Simulation summary

formula; symmetry; system; method; remark; volume [Å³/atom]; measured
pyrite platinum dinitride; -; -1.5% uniaxial strain along [001]; MACE-MPA-0 (machine-learned potential); -; 9.7; -
Hg₄Br₃Cl₃I₂; Fmm2; -; r2SCAN+D3(BJ); -; 32.8; -
HfZr4; Immm; -1% biaxial strain in the (010) plane; PET-MAD-S 1.6 (machine-learned potential); -; 22.8; -
InTiSc; Cmcm; -; r2SCAN; -; 20.9; -
sulfur(IV) oxide; P1; at 2 GPa; r2SCAN+D3(BJ)-ATM; -; 15.4; SO2 (Aea2) at ambient pressure: volume 18.45 Å³/atom (143 K, diffraction)
CaSrAu4; C2/m; -; HISS; -; 24.6; -
indium selenide iodide; C2/m; -; PET-OMat-S+D3(BJ) (machine-learned potential); -; 33.7; InSeI (I41/a): volume 36.45 Å³/atom (diffraction)
Al₃TlP₄; P3m1; -; PBEsol; -; 21.9; -
Al₂Si₂O₇; C2/m; -; PBEsol; -; 9.8; -
L12 Rh₃Ta; -; -; r2SCAN; -; 14.4; volume 14.38 Å³/atom (diffraction)
Al2S3; Imm2; -; SOGGA; -; 21.0; -
GaCuBr₄; I4̄; -; r2SCAN; doubtful: two programs disagree under PBEsol; 29.8; -
LaIrH6; R-3m; +2.4% biaxial strain in the (11-20) plane; r2SCAN+D3(BJ); -; 9.5; -
NiPd₂Sc₃; P4/mmm; -; r2SCAN; -; 17.1; -
Mg₂BaN₂; P3̄m1; -; LDA; -; 15.4; -
Sn₂PbHgTe₄; P2/m; -; PET-OMAD-S (machine-learned potential); -; 30.6; -